Q: What does HSE06+D3 give for sillenite-type bismuth silicon oxide?
A: The formation energy is -1.37 eV atom⁻¹.

Task: estimate the B3LYP result for monoclinic Ba<sub>3</sub>V<sub>4</sub>O<sub>13</sub> [C2/c] (remark: it relaxed far from the starting structure; of the electrons alone, at long wavelengths).
Answer: real part of the refractive index 1.76 and optical anisotropy Δn 0.0419

Task: estimate the PBE+D3 result for fluorite zirconium dioxide.
Answer: formation energy -3.43 eV atom⁻¹
Experiment gives ZrO2 (phase not stated) a formation enthalpy of -1095 kJ/mol (298 K).

Task: estimate the vdW-DF2 result for ZrCl3 [P63/mcm].
Answer: magnetic moment per atom 0.00 μ_B/atom

Task: estimate the PBE result for chalcopyrite zinc tin arsenide [I-42d].
Answer: aggregate shear modulus 30.5 GPa, polycrystalline elastic modulus E 76.9 GPa, Poisson's ratio of a randomly oriented polycrystal 0.259, elastic stiffness constant C<sub>11</sub> 79.7 GPa, elastic stiffness constant C<sub>12</sub> 39.7 GPa and elastic stiffness constant C<sub>13</sub> 39.4 GPa
Experimentally, it has a Young's modulus of 97.7 GPa.

Q: What does r²SCAN+D4 give for double perovskite Ba2MgWO6 [Fm-3m]?
A: The top Γ-point phonon frequency ν<sub>max</sub> with the long-range dipole-dipole (LO-TO) correction is 816 cm⁻¹.

Q: What does revPBE give for monoclinic cobalt phosphorus trisulfide (CoPS<sub>3</sub>) [C2/m] (remark: it relaxed far from the starting structure)?
A: The Co spin moment is 0.90 μB.
Experiment gives it an ordered moment of 3.5 μB (monoclinic layered, single crystal, for Co, 10 K, single-crystal neutron diffraction).

Task: estimate the revTPSS result for CeRu4P12 [Im-3].
Answer: cell volume per atom 15.2 Å³ per atom

Task: estimate the BEEF-vdW result for hexagonal palladium silicide (Pd<sub>2</sub>Si) [P-62m].
Answer: lattice parameter a 6.553 angstrom and lattice parameter c 3.542 angstrom
In experiments on it, a = 6.49, c = 3.43 Å (C22).

Task: estimate the HSEsol result for tetragonal EuIr<sub>2</sub>Si<sub>2</sub> [I4/mmm].
Answer: formation energy -1.08 eV atom⁻¹

Q: What does LC-ωPBE give for monoclinic Pb<sub>7</sub>Bi<sub>4</sub>Se<sub>13</sub> [C2/m] (at the r2SCAN+rVV10 geometry)?
A: The calculated minimum direct energy gap is 4.67 eV.
Experiment gives it a band gap of 0.29 eV (monoclinic).

Task: estimate the RPBE result for Mn3O4 [I41/amd].
Answer: formation energy -1.55 eV atom⁻¹
When Mn3O4 (I41/amd) is measured, the formation enthalpy is -1387.8 kJ/mol, or -2.0548 eV/atom (298 K).

Q: What does PBE give for antifluorite diberyllium boride [Fm-3m]?
A: The cell volume per atom is 8.0 Å³ per atom.
Measurements on it find a volume of 8.49 Å³/atom (diffraction).

Q: What does MS2 give for tetragonal potassium copper trifluoride [I4/mcm]?
A: The cell volume per atom is 13.5 Å³ per atom.
In the lab, it shows a volume of 13.48 Å³/atom (diffraction).

Q: What does LC-ωPBE give for alpha-indium(I) chloride (at the r2SCAN+rVV10 geometry)?
A: The calculated minimum direct energy gap is 6.79 eV.

Task: estimate the vdW-DF2 result for Ba4Au3Ge20 [Pm-3n].
Answer: formation energy -0.31 eV atom⁻¹

Q: What does r²SCAN+D3 give for PdGa [P213]?
A: The lattice parameter a is 4.876 angstrom.
When it is measured, a = 4.897 Å (295 K, diffraction).

Q: What does revTPSS give for tetragonal SrAuSi<sub>3</sub> [I4mm]?
A: The formation energy is -0.41 eV atom⁻¹.

Task: estimate the an optimally tuned hybrid with spin-orbit coupling result for rhombohedral indium(III) fluoride (InF<sub>3</sub>) [R-3c] (r²SCAN-relaxed geometry).
Answer: calculated energy band gap 9.29 eV
Experimentally, it has a band gap of 8.2 eV.

Task: estimate the revPBE result for Ba2B6O9(OH)4 [P21].
Answer: formation energy -2.13 eV atom⁻¹

Task: estimate the r²SCAN+rVV10 result for tetragonal ordered In<sub>0.5</sub>Al<sub>0.5</sub>P [I-42d].
Answer: cell volume per atom 22.8 Å³ per atom

Q: What does rVV10 give for tetragonal dicobalt boride (Co<sub>2</sub>B) [I4/mcm]?
A: The formation energy is -0.20 eV atom⁻¹.

Task: estimate the revPBE result for orthorhombic LaNi [Cmcm].
Answer: cell volume per atom 23.7 Å³ per atom

Task: estimate the revPBE+D3 result for tetragonal HfAu<sub>2</sub> [I4/mmm].
Answer: formation energy -0.57 eV atom⁻¹